Calculated properties

LAK gives MnFe2Ge (space group Fm-3m) (remark: not the ground state; doubtful: it includes the strain energy of another functional's geometry) an energy of formation of 0.3 eV per atom. PET-OMat-S (machine-learned potential) gives B2 CoHf (space group Pm-3m) (remark: not the ground state) an energy of formation of -0.4 eV per atom. In the lab, it shows a formation enthalpy of -95 kJ/mol (experimental value quoted from Guo and Kleppa). PBE predicts that Al2GaLaSb4 (space group Cm, no. 8) has an energy of formation of -0.3 eV per atom. WC gives CO4Si (space group P2, no. 3) (remark: doubtful: it includes the strain energy of another functional's geometry) an energy of formation of -1.8 eV per atom. PBEsol gives Hg3Pb3Se2Te4 (space group P3m1, no. 156) an energy of formation of -0.2 eV per atom. r2SCAN gives AgInSn2 (space group P-6m2) an energy of formation of 0.1 eV per atom. LDA predicts that BiNbTe4 (space group Imma) (remark: doubtful: it includes the strain energy of another functional's geometry) has an energy of formation of -0.2 eV per atom. MS2 predicts that FeNi (space group R-3m, no. 166) has an energy of formation of 0.0 eV per atom. MACE-MPA-0 (machine-learned potential) predicts that AsCa3O7Ta (space group I4mm, no. 107) (remark: doubtful: it includes the strain energy of another functional's geometry) has an energy of formation of -2.6 eV per atom. PBEsol gives As3SeZr2 (space group P4mm, no. 99) (remark: doubtful: it includes the strain energy of another functional's geometry) an energy of formation of -1.0 eV per atom. vdW-DF-cx gives CuMnN2Rb (space group P-4m2, no. 115) an energy of formation of -0.2 eV per atom. PET-OMat-S (machine-learned potential) gives BiSbTe4 (space group P-6m2) (remark: doubtful: it includes the strain energy of another functional's geometry) an energy of formation of 0.1 eV per atom. LDA gives a sheet of InBr (remark: doubtful: it includes the strain energy of another functional's geometry) an energy of formation of -0.7 eV per atom. r2SCAN gives F3LiMg (space group Pm-3m, no. 221) an energy of formation of -3.0 eV per atom. optB88-vdW predicts that a 2D slab of MoNbSe3Te (remark: doubtful: it includes the strain energy of another functional's geometry) has an energy of formation of -0.5 eV per atom. PBEsol predicts that Ga3Al5N8 (space group Cm) has an energy of formation of -1.2 eV per atom. SevenNet-l3i5 (machine-learned potential) gives ordered Cd0.5Zn0.5O (space group Pmc2_1, no. 26) an energy of formation of -1.2 eV per atom. PBE gives AsGa6P5 (space group Cm, no. 8) an energy of formation of -0.3 eV per atom. PBEsol predicts that Al3NPAs (space group Cm) has an energy of formation of -0.5 eV per atom. PBEsol predicts that Ca3O8PSb (space group R3m, no. 160) has an energy of formation of -2.5 eV per atom. PBEsol predicts that Cd2Hg5Se7 (space group R3m) has an energy of formation of -0.3 eV per atom. PBE gives TeY (space group P6_3/mmc, no. 194) an energy of formation of -1.3 eV per atom. PBEsol gives C3Nb3Ta (space group R3m, no. 160) (remark: doubtful: it includes the strain energy of another functional's geometry) an energy of formation of -0.6 eV per atom. LDA gives rock-salt HfN (space group Fm-3m, no. 225) an energy of formation of -2.2 eV per atom. Experiment gives it a formation enthalpy of -373.6 kJ/mol (298.15 K). LAK gives SiSnTe (space group P4/nmm, no. 129) (remark: doubtful: it includes the strain energy of another functional's geometry) an energy of formation of 0.5 eV per atom. PBE+U predicts that Na3O4V (space group Pmn2_1, no. 31) has an energy of formation of -2.3 eV per atom. In experiments on Na3O4V (phase not stated), the formation enthalpy is -420 kcal/mol (298 K). PBE gives C6Nb5Zr (space group C2/m, no. 12) an energy of formation of -0.7 eV per atom. MACE-MPA-0 (machine-learned potential) gives Ga4PbSn3 (space group I-42m, no. 121) an energy of formation of 0.1 eV per atom. PET-OMAD-S (machine-learned potential) predicts that ordered SnS0.2Se0.2Te0.6 (space group I4mm, no. 107) has an energy of formation of -0.3 eV per atom. LDA predicts that Al2InN6Y3 (space group P3m1, no. 156) (remark: doubtful: it includes the strain energy of another functional's geometry) has an energy of formation of -1.3 eV per atom. PET-OMat-S (machine-learned potential) predicts that NiAl2 (space group P-3m1) has an energy of formation of -0.3 eV per atom. SevenNet-l3i5 (machine-learned potential) predicts that As2Cl2NbSb (space group P3m1, no. 156) (remark: doubtful: it includes the strain energy of another functional's geometry) has an energy of formation of -0.4 eV per atom.